With PBE0@PBE, we obtain for SiPN3 (space group Amm2) a calculated smallest direct gap of 3.625 eV.

Calculations on RbCl (space group Pm-3m) (+3.6% uniaxial strain along [110], other dimensions held) with PBEsol yield a static dielectric constant κ of 9.0. As measured, unstrained RbCl (NaCl type, Fm-3m) has a static permittivity of 5.

Calculations on antifluorite lithium telluride with r2SCAN+D3(BJ) yield a c44 of 23.47 GPa, a Voigt-Reuss-Hill Poisson ratio ν_VRH of 0.210, a longitudinal wave speed cL in a polycrystal of 4.001 km/s, a speed of sound (shear waves, polycrystal) of 2.425 km/s and a Debye temperature from elastic wave velocities of 282.6 K.

Calculations on WMo2N3 (space group P-3m1) ([0001] axis strained uniaxially by +2%) with r2SCAN+rVV10 yield a density of states within about 0.4 eV of the Fermi energy of 0.475 states/eV per atom.

With rVV10, we obtain for Sc2Ge2O5 (space group P-3m1) a conduction-band effective mass of 0.67 mₑ.

With PET-OMat-S (machine-learned potential), we obtain for monoclinic hafnium dioxide a mean atomic volume of 11.7 A^3/atom. As measured, it has a volume of 11.53 Å³/atom (diffraction).

Calculations on NdGa (space group Cmcm) (+2% biaxial strain in the (010) plane) with PET-OMat-S (machine-learned potential) yield a mean atomic volume of 27.0 A^3/atom. In experiments on unstrained NdGa (Cmcm), the volume is 26.04 Å³/atom (diffraction).

With PBE+D3(BJ), we obtain for HfVSe4 (space group P2/m) (-0.75% (100) biaxial strain) an a-axis lattice constant of 5.953 angstrom, a lattice constant b of 3.506 angstrom, a lattice parameter c of 6.094 angstrom, a ρ of 7.119 g/cm³, an average nearest-neighbor distance of 2.545 angstrom and a minimum distance from Hf to its nearest neighbors of 2.627 angstrom.

With rev-vdW-DF2, we obtain for GaB3N2Sb2 (space group P3m1) an E_form of 0.29 eV per atom.

Calculations on SnPbO2 (space group Cmc21) (+3% (001) biaxial strain) with rev-vdW-DF2 yield a conduction-band effective mass of 0.28 mₑ.

With GW (G0W0 from PBE), we obtain for ordered Sc0.5Al0.5N (space group P4/mmm) (at a pressure of 6 GPa) a calculated smallest direct gap of 1.694 eV.

With MACE-MPA-0+D3(BJ) (machine-learned potential), we obtain for GaLuO3 (space group Cm) (remark: doubtful: the cells may differ in a second way, such as a distortion that only some of them made, so their differences needn't come from the stated change) a VRH shear modulus G of 78.09 GPa, an E_VRH of 203.9 GPa, a Voigt-Reuss-Hill Poisson ratio ν_VRH of 0.306, a longitudinal wave speed cL in a polycrystal of 5.714 km/s, a speed of sound (shear waves, polycrystal) of 3.023 km/s and a Debye temperature from elastic wave velocities of 447.3 K.

With revPBE, we obtain for Ta2V3CN4 (space group P3m1) (+2.4% (10-10) biaxial strain) a density of states within about 0.2 eV of the Fermi energy of 0.394 states/eV per atom.

Calculations on ordered Sn0.5Si0.5O2 (space group Cmmm) (+1.6% (100) biaxial strain, out-of-plane dimension fixed) with rigid-ion Morse (force field) yield an E_strain of 8.599 meV atom⁻¹ and a ⟨σ∥⟩ (tension positive) of 8.204 GPa.

With PBEsol, we obtain for Hf2ZrSiO8 (space group I-4m2) (+0.75% (001) biaxial strain) an E_strain of 1.372 meV atom⁻¹ and a ⟨σ∥⟩ (tension positive) of 2.639 GPa.

Calculations on SnReSSe3 (space group P3m1) (-3% (0001) biaxial strain) with PBE+D3(BJ) yield a density of states within about 0.2 eV of the Fermi energy of 0.673 states/eV per atom, an E_strain of 15.69 meV atom⁻¹ and a ⟨σ∥⟩ (tension positive) of -2.693 GPa.